Calculated properties

According to LAK, tetragonal intermetallic MoCr5Al2 (P-4m2) has a D(E) averaged from about 0.4 eV below to about 0.4 eV above EF of 0.615 states/eV per atom.
At the hybrid DFT (HSE06) level, rhombohedral tantalum niobium carbide (Ta2Nb2C3) (R-3m) (2:2 superlattice) shows a heat of formation of -0.76 eV/atom.
In experiments on Fe2CoSi (F-43m), the saturation moment per atom is 1.22 μB (polycrystal, 5 K, SQUID magnetometry at 5 T). At the DFT (LDA) level, inverse Heusler Fe2CoSi (F-43m) shows a total magnetic moment per atom of 1.18 μ_B/atom.
According to mBEEF, hexagonal molybdenum ruthenium silicide (MoRuSi) (P-6m2) has a D(E) averaged from about 0.4 eV below to about 0.4 eV above EF of 0.445 states/eV per atom.
At the hybrid DFT (HSE06) level, CsKNb2N4 (F-43m) shows a me* of 0.36 m0.
According to SCAN, tetragonal intermetallic Ti2CrWMn2 (P4mm) (1:1 superlattice) (remark: doubtful: the reference from which the result counts may be unsound) has a heat of formation of -0.06 eV/atom.
In the lab, NbS2 (phase not stated) shows a formation enthalpy of -356 kJ/mol (298.15 K). At the rVV10 level, 1T-NbS2 (P-3m1) shows a heat of formation of -1.15 eV/atom.
At the mTASK level, rhombohedral gallium bismuth aluminum oxide (GaBiAl2O6) (R3) (1:1 superlattice) shows an orientationally averaged effective hole mass (harmonic average) of 1.738 m0.
At the RPA@r2SCAN level, trigonal intermetallic Co2Al2Ga (P-3m1) shows a heat of formation of -0.32 eV/atom.
According to vdW-DF-cx, Zr4C (Pm-3m) has a D(E) averaged from about 0.4 eV below to about 0.4 eV above EF of 1.150 states/eV per atom.
According to DFT (LDA), monoclinic Ba2SbSnAs (P2_1/m) has a theoretical energy gap of 0.00 eV.
According to DFT (LDA), orthorhombic scandium indium nitride (ScInN2) (Cmmm) (1:1 superlattice) (remark: doubtful) has an orientationally averaged effective hole mass (harmonic average) of 1.647 m0.
According to HSE06+D3, HfTiS4 (P-3m1) (2 + 2 superlattice) has a volume of 21.1 Å3/atom.
At the hybrid DFT (HSE06) level, monoclinic RuPSe (P2_1/c) shows an avg. distance from Se to its 4 NNs of 2.401 angstrom.
According to r2SCAN+D4, BaCuSi2 (Cmcm) has a theoretical energy gap of 0.00 eV.
At the hybrid DFT (HSE06) level, hexagonal vanadium cobalt nickel silicide (V2CoNiSi2) (P-6m2) (1:1 superlattice) (remark: doubtful: it includes the strain energy of another functional's geometry) shows a heat of formation of -0.44 eV/atom.